| formula | space group | system | method | result | measured |
|---|---|---|---|---|---|
| ordered AlP₀.₅As₀.₅ | P3m1, No. 156 | Te_{P}, (0001)-oriented, in-plane biaxial strain of +1.2%, 1 of 9 sites doped | DFT (PBE) | lattice constant a 4.011 Å; lattice constant c 6.513 Å; mean distance from the doped site to its 4 nearest neighbours 2.708 Å; change in volume per atom 0.407 % | - |
| gamma-GaSe | R3m | under +2% of biaxial strain in the (0001) plane | PBE+D3(BJ) | lattice constant a 3.855 Å; lattice constant c 23.45 Å | unstrained GaSe (3-layer polytype, R3m): a = 3.755, c = 23.92 Å |
| CaHf₂MgP₄ | P4/mmm, No. 123 | Au_{Mg}, on 1 of 8 sublattice sites | DFT (PBE) | lattice constant a 5.385 Å; lattice constant c 5.353 Å; mean distance from the doped site to its 6 nearest neighbours 2.557 Å; change in volume per atom 0.078 % | - |
| SnGePI | Pmn21 | - | rev-vdW-DF2 | lattice constant a 3.960 Å; lattice constant b 12.16 Å; lattice constant c 4.606 Å; density 5.230 g/cm³; mean distance to the nearest neighbour 2.649 Å; mean spacing of the layers 12.16 Å | - |